DFT results

anti-rutile dititanium nitride, (001) biaxial strain, ε = -2.4% by r²SCAN => εzz (z normal to the (001) plane) 1.262 %
PtSeTe (P3m1) by SCAN => density of states within about 0.2 eV of the Fermi energy 0.287 states/eV per atom
Fe1 Mn1 Ni1 Pt1 (Pmmm), (010) biaxial strain, ε = +3% by WC (remark: not the ground state) => magnetization M 1.38 μ_B/atom
γ-iron orthosilicate (Fd-3m), constrained to the Pd2SiO4 lattice by WC => density of states within about 0.4 eV of the Fermi energy 0.464 states/eV per atom, degree of spin polarisation around EF -99.98 %, max. atomic spin moment ms 3.524 μ_B [measured: unstrained Fe2SiO4 (fayalite, Pnma): ordered moment = 4 μB (for Fe, 10 K, M2 site, neutron diffraction)]
Cs3YBr6 (Fm-3m) by r²SCAN => volume 46.8 Å3/atom
α-molybdenum disilicide (I4/mmm), (110) biaxial strain, ε = +1% by PBE => density of states within about 0.2 eV of the Fermi energy 0.091 states/eV per atom, E_strained − E_unstrained 4.193 meV atom⁻¹, mean in-plane stress σ∥ (positive = tensile) 4.976 GPa
rutile titanium dioxide, (001) biaxial strain, ε = +3% by PET-MAD-S 1.6 (machine-learned potential) => volume 10.9 Å3/atom [measured: unstrained TiO2 (P42/mnm): volume = 10.40 Å³/atom (diffraction)]
L10 NiFe, uniaxially strained by +1.5% along [100] by LDA => magnetization M 1.50 μ_B/atom [measured: unstrained Fe0.5Ni0.5 (alloy, Fm-3m): saturation moment per atom = 1.69 μB (experimental value quoted from Swartzendruber et al.)]
hexagonal yttrium oxide (P-3m1) by PBEsol => relative energy vs. the Ia-3 polymorph 47.61 meV atom⁻¹
K2 O2 Sn1 (Immm) by AM05 => lowest optical-branch frequency at the BZ center (negative for an imaginary mode) -292.4 cm^-1
hafnium diselenide, ultrathin sheet, uniaxially strained in-plane by +0.8%, normal to a shortest lattice vector by MACE-MPA-0 (machine-learned potential) => E_strained − E_unstrained 0.521 meV atom⁻¹, 2D uniaxial stress σ (positive in tension) 0.496 N/m
ordered Hf0.5Zr0.5GeO4 (I-4m2) by PBE => calculated bandgap energy 3.85 eV